PBE gives ordered Mg0.5Zn0.5O [#166] a calculated smallest direct gap of 2.064 eV. Experimentally, Mg0.5Zn0.5O (alloy, P63mc) has a band gap of 4.5 eV (film).